{"formula": "rhombohedral KNbO3", "sg": "R3m, no. 160", "xc": "HSE06@PBE", "calculated bandgap energy [eV]": 4.00}
{"formula": "Hf-W compound Hf2W", "sg": "Cmmm, no. 65", "xc": "PBEsol", "ΔE_f [eV per atom]": 0.17}
{"formula": "hafnium zirconium oxide HfZr3O8", "sg": "P-4m2, no. 115", "xc": "GW (G0W0 from PBE)", "calculated E_g^dir [eV]": 5.673}
{"formula": "lutetium yttrium aluminum oxide LuYAl2O6", "sg": "P4/mmm, no. 123", "xc": "MACE-MPA-0 (machine-learned potential)", "cell volume per atom [A^3/atom]": 10.0}
{"formula": "NaLiAg2In4S8", "sg": "C2, no. 5", "case": "+4.5% biaxial strain parallel to (001), zero out-of-plane strain", "xc": "PBEsol+D3(BJ)", "remark": "doubtful: it includes the strain energy of another functional's geometry", "strain energy E_s [meV per atom]": 44.21}
{"formula": "Mg3Mn3Al7", "sg": "P63/mmc", "xc": "PBE", "magnetic moment per atom [μB per atom]": 0.00}
{"formula": "RbCuMnN2", "sg": "P-4m2", "xc": "vdW-DF-cx", "electronic density of states near the Fermi level (within about 0.2 eV) [states/eV per atom]": 0.454, "spin polarisation of the electronic states near the Fermi level [%]": 59.04, "maximum local spin moment [μB]": 2.873}
{"formula": "lithium bismuth vanadium oxide LiBiV2O7", "sg": "C2, no. 5", "xc": "PBEsol", "shortest center-to-vertex distance in the Bi coordination polyhedron [Å]": 2.214, "first-shell Bi bond distance (max.) [Å]": 2.468}
{"formula": "palladium sulfide PdS2", "sg": "Pa-3, no. 205", "case": "at the lattice parameters of PdSe2", "xc": "r²SCAN", "electronic density of states near the Fermi level (within about 0.4 eV) [states/eV per atom]": 0.608, "C11 [GPa]": -14.35, "C12 [GPa]": 65.03, "C44 [GPa]": 28.51}
{"formula": "Al-Ag compound AlAg", "sg": "R-3m, no. 166", "xc": "PBE", "ρ_0λ within the basal plane [10⁻¹⁶ Ω m²]": 7.366, "c-axis resistivity–mean free path product [10⁻¹⁶ Ω m²]": 11.89}
{"formula": "Ge5SiN8", "sg": "R-3m, no. 166", "case": "-3% equibiaxial strain in (0001)", "xc": "PBE", "average in-plane stress (tensile positive) [GPa]": -20.59}
{"formula": "strontium calcium molybdenum oxide Sr2CaMoO6", "sg": "Fm-3m, no. 225", "case": "at 4.5 GPa", "xc": "PBE0@PBE", "calculated bandgap energy [eV]": 4.60, "experimental value": "Sr2CaMoO6 (P21/c) at ambient pressure: band gap 2.7 eV (powder, diffuse reflectance)"}